Simulation summary

crystal	space group	system	theory	remark	result	measured
La<sub>3</sub>AlTe<sub>6</sub>	#36	-	DFT-r2SCAN	-	B<sub>0</sub> 38 GPa	-
Sc<sub>4</sub>N<sub>2</sub>S<sub>3</sub>	#12	-	DFT-r2SCAN	-	enthalpy of formation -2.1 eV atom⁻¹	-
Cs<sub>4</sub>Sm<sub>4</sub>Si<sub>4</sub>OS<sub>15</sub>	#1	no spin	r2SCAN+rVV10	-	enthalpy of formation -1.8 eV atom⁻¹	-
Zr<sub>6</sub>Pd<sub>7</sub>Al<sub>16</sub>	#225	-	DFT-r2SCAN	-	average vacancy-set energy 1.66 eV	-
Bi<sub>2</sub>AsS<sub>2</sub>	#12	-	r2SCAN+D4	-	B<sub>0</sub> 36 GPa	-
trithiazyl trifluoride (N<sub>3</sub>S<sub>3</sub>F<sub>3</sub>)	#148	-	HSE06+D3	-	calculated band gap E<sub>g</sub> 5.6 eV	-
(131)-oriented Sc<sub>3</sub>SiTe<sub>2</sub> surface	#12	-	DFT-r2SCAN	-	work function Φ 3.7 eV	-
GdScGe<sub>2</sub>O<sub>7</sub>	#5	-	an estimate of Ce³⁺'s light (r2SCAN+U ΔSCF and a learned potential's force constants)	-	estimated Stokes shift for trivalent cerium 0.21 eV; estimated FWHM of each of the two Ce³⁺ emission bands at room temperature 192 meV	-
LiBeN	P21/c	-	r2SCAN+rVV10	-	B<sub>0</sub> 101 GPa	-
Sc<sub>6</sub>Ru<sub>5</sub>Zn	#71	-	DFT-r2SCAN	-	B<sub>0</sub> 138 GPa	-
Ag<sub>2</sub>SiS<sub>3</sub>	#14	-	DFT-HSE06	-	calculated E<sub>g</sub>^dir 2.72 eV; calculated E<sub>g</sub> (with SOC) 2.51 eV	-
(010)-oriented Ca<sub>2</sub>PtO<sub>4</sub> surface	#55	-	DFT-r2SCAN	-	γ<sub>surf</sub> 1.5 J/m²	-
marcasite-type ruthenium diantimonide	#58	-	DFT-r2SCAN	-	shear modulus G 88 GPa; E-modulus 215 GPa	-
MgTaO<sub>4</sub>	#2	-	G₀W₀@r2SCAN	-	quasi-particle gap from single-shot GW 5.60 eV	-
Na<sub>2</sub>In<sub>2</sub>SiS<sub>6</sub>	#9	-	DFT-r2SCAN	-	B<sub>0</sub> 25 GPa	-
Y<sub>15</sub>RuO<sub>16</sub>(O<sub>2</sub>)<sub>8</sub>	#8	-	DFT-HSE06	-	calculated band gap E<sub>g</sub> 2.9 eV	-
erbium disilicate (Er<sub>2</sub>Si<sub>2</sub>O<sub>7</sub>)	#14	(100) slab	DFT-r2SCAN	-	γ<sub>surf</sub> 1.3 J/m²	-
Ta<sub>5</sub>Mo	#123	-	r2SCAN+rVV10	-	net magnetization 0.0 μB/atom	-
rock-salt SrTe	Fm-3m	-	evGW0	-	calculated band gap E<sub>g</sub> 3.5 eV	smallest direct gap 3.6 eV (optical spectroscopy)
(11-22)-oriented AlB2-type zirconium diboride surface	#191	-	DFT-r2SCAN	-	γ<sub>surf</sub> 3.1 J/m²	-
KAuHg	#12	-	DFT-r2SCAN	-	volume 28 Å³ per atom	-
Ac3Mg2Au3In	Amm2	(001) surface	the study of adsorption in HSE06 (starting from r2SCAN's structures)	-	ΔE<sub>ads</sub>(CO) at the HSE06 level -1.10 eV	-
CaBiSe2F	P4/nmm	-	HSE06+D3	-	calculated E<sub>g</sub>^dir 0.88 eV; calculated E<sub>g</sub> (with SOC) 0.31 eV; calculated density 6.24 g cm⁻³; energy above the convex hull of competing phases 53 meV atom⁻¹	-
DySbTe<sub>3</sub>	#10	-	rev-vdW-DF2	-	enthalpy of formation -0.7 eV atom⁻¹	-
AgAlSiSe<sub>4</sub>	#82	-	r2SCAN+rVV10	-	enthalpy of formation -0.6 eV atom⁻¹	-
C36 Laves phase MgNi<sub>2</sub>	-	-	DFT-r2SCAN	the magnetic order is undecided	largest atomic magnetic moment 0.37 μB; spontaneous magnetization 0.17 T; magnitude of the spin polarization at the Fermi level 42 %; energy by which FM order is favored over the best competing order 0.0 meV per magnetic atom	-
(10-12)-oriented Er<sub>5</sub>Pt<sub>3</sub> surface	#193	-	DFT-r2SCAN	-	work function Φ 3.3 eV	-
ordered Sr<sub>0.75</sub>Ca<sub>0.25</sub>S	#65	-	r2SCAN+rVV10	-	enthalpy of formation -2.5 eV atom⁻¹	-
hexagonal InGaO3	P63/mmc	-	DD-RSH-CAM with spin-orbit coupling	-	calculated bandgap difference (lowest direct − fundamental, DD-RSH-CAM) 0.22 eV	-
La<sub>3</sub>BiCu<sub>2</sub>O<sub>8</sub>	#99	-	DFT-r2SCAN	-	volume 14 Å³ per atom	-
LaBiOTe<sub>2</sub>	#129	-	optB86b-vdW	-	enthalpy of formation -1.6 eV atom⁻¹	-
silver tetrathiophosphate (Ag<sub>3</sub>PS<sub>4</sub>)	#31	(010) slab	DFT-r2SCAN	-	γ<sub>surf</sub> 0.2 J/m²	-